Calculated properties

Al$_{3}$PtWTi (Amm2) by PET-OMat-S (machine-learned potential) → formation energy -0.50 eV/atom
B2 CoGa (Pm-3m) by DFT-PBEsol → volume 11.5 Å³/atom; vs experiment: volume 11.98 Å³/atom (diffraction)
Al$_{2}$GaIn$_{3}$As$_{6}$ (P3m1) by DFT-r2SCAN → formation energy -0.44 eV/atom
Ga$_{2}$MgGeN$_{4}$ (I$\bar{4}$) by DFT-r2SCAN → volume 11.5 Å³/atom
In$_{3}$BSbPAs$_{2}$ (Cm) by DFT-r2SCAN → mean distance from the B site to its 4 nearest neighbours 2.216 Å
AlCdB$_{4}$ (P6/mmm) by DFT-PBEsol → formation energy 0.18 eV/atom
RhSi$_{2}$ (Fm$\bar{3}$m) by HSE03 → calculated band gap 0.00 eV
Sr$_{3}$S$_{2}$Se (P$\bar{3}$m1) by WC → calculated band gap 2.14 eV